crystal & space group & system & method & remark & volume [Å³/atom] & expt. \\
\hline
phi-In$_2$Ag & - & - & DFT (LDA) & - & 21.0 & volume = 22.17 Å³/atom (diffraction) \\
Hg$_3$LaSi & Fmm2 & - & SevenNet-0 (machine-learned potential) & doubtful: it relaxed to a cell whose proportions differ from the given one's by over 8% & 25.9 & - \\
WTiS$_2$Te$_2$ & P3m1 & - & vdW-DF2 & - & 25.4 & - \\
Cu$_2$GeTe$_3$ (copper germanium telluride) & Imm2 & -2.25% strain applied along the [001] axis & r2SCAN+SOC & - & 26.7 & - \\
NaCl (sodium chloride) & Cmcm & - & rev-vdW-DF2 & - & 22.7 & NaCl (Fm-3m): volume = 22.19 Å³/atom (diffraction) \\
NaAlSi & P-6m2 & - & AM05 & - & 23.7 & NaAlSi (P4/nmm): volume = 21.03 Å³/atom (diffraction) \\
CdCa$_2$I$_6$ & P$\bar{3}$1m & - & r2SCAN+D4 & - & 39.8 & - \\
MgMoBr6 & R-3 & - & hybrid DFT (HSE06) & - & 27.9 & - \\